Calculated properties

When tetragonal TlS (space group I4/mcm) is calculated with r2SCAN+D3, the calculated band-gap energy is 0.68 eV. Measurements on TlS (I4/mcm) find a band gap of 0.96 eV (single crystal, thermal gap from intrinsic conductivity normal to the cleavage plane). We ran DD-r2SCANH on Cd1 Cs1 Te3 Tm1 (space group Cmcm) (r2SCAN+rVV10 optimized structure) (remark: 4f levels left out) and found that its calculated band-gap energy is 2.67 eV. Measurements on Cd1 Cs1 Te3 Tm1 (Cmcm) find a band gap of 2.01 eV (orthorhombic). We ran GGA-PBE on nine-layer rhombohedral BaRuO3 and found that its calculated band-gap energy is 0.00 eV. When In2 O16 Rb2 Te6 (space group P-1) is calculated with GGA-PBE, the calculated band-gap energy is 3.00 eV.